Within DD-r2SCANH with spin-orbit coupling, Al$_2$Ga$_4$O$_9$ (C2/m) is found to have a theoretical band gap of 6.35 eV.

SiTeS (I212121) was studied in HSE06 with spin-orbit coupling, where its theoretical band gap equals 1.82 eV.

TaBi$_7$Si$_8$O$_{28}$ (P1) was studied in DFT (r2SCAN), where its theoretical band gap equals 1.84 eV.

Hg$_2$MgTe$_3$ (Cc) was studied in G0W0 with spin-orbit coupling, where its theoretical band gap equals 0.96 eV.

Within r2SCAN+rVV10, Cd3ClF5 (R-3m) is found to have a theoretical band gap of 2.84 eV.

Within hybrid DFT (HSE06), BaLa2PdO5 (P4/mbm) is found to have a theoretical band gap of 4.27 eV.

Within hybrid DFT (HSE06), WHf$_{15}$O$_{32}$ (P1) is found to have a theoretical band gap of 2.98 eV.

Within DD-r2SCANH with spin-orbit coupling, ordered Ga$_{0.75}$Al$_{0.25}$P (I$\bar{4}$2m) is found to have a theoretical band gap of 2.40 eV.

Within hybrid DFT (HSE06), SrSi$_7$As$_{10}$ (P1) is found to have a theoretical band gap of 1.27 eV.

Measurements on ZrW2O8 (P213) find a band gap of 4.0 eV (powder). ZrW2O8 (C2/c) was studied in hybrid DFT (HSE06), where its theoretical band gap equals 5.09 eV.

Sc$_7$CoBr$_{12}$ (R$\bar{3}$) was studied in hybrid DFT (HSE06), where its theoretical band gap equals 0.65 eV.

Within hybrid DFT (HSE06), CaGeO$_3$ perovskite (Pnma) is found to have a theoretical band gap of 3.91 eV.

NbSr$_2$N$_3$ (C2/c) was studied in DFT (r2SCAN), where its theoretical band gap equals 2.70 eV.

Within G0W0 from HSE06 with spin-orbit coupling, Hf15TiO32 (Im-3m) (start: HSE06) is found to have a theoretical band gap of 4.12 eV.

Within hybrid DFT (HSE06), Nb$_4$BaO$_{11}$ (P6$_3$22) is found to have a theoretical band gap of 4.14 eV.

Within DD-RSH-CAM with spin-orbit coupling, wolframite-type TaScO$_4$ (P2/c) is found to have a theoretical band gap of 6.99 eV.

Within r2SCAN+rVV10, Hf$_2$BN (Cmcm) is found to have a theoretical band gap of 0.00 eV.

Within hybrid DFT (HSE06), Nd$_2$BaS$_4$ (Pnma) (remark: 4f levels left out) is found to have a theoretical band gap of 2.47 eV.

BiHf (Cmcm) was studied in DFT (r2SCAN), where its theoretical band gap equals 0.00 eV.

Nb$_2$ZnPb$_3$O$_9$ (Cm) was studied in DFT (r2SCAN), where its theoretical band gap equals 2.74 eV.

Within DD-RSH-CAM with spin-orbit coupling, scheelite SrWO4 (I41/a) is found to have a theoretical band gap of 7.89 eV.

Within hybrid DFT (HSE06), In$_{24}$BiAs$_7$O$_{56}$ (C2) is found to have a theoretical band gap of 2.32 eV.

When ScCuBaS3 (Cmcm) is measured, the optical gap is 2.06 eV (at an unstated temperature, by diffuse reflectance, on a powder). Within an optimally tuned hybrid with spin-orbit coupling, ScCuBaS$_3$ (Cmcm) is found to have a theoretical band gap of 2.16 eV.

Within an optimally tuned hybrid with spin-orbit coupling, Ti$_4$Ag$_2$O$_9$ (C2/m) is found to have a theoretical band gap of 4.37 eV.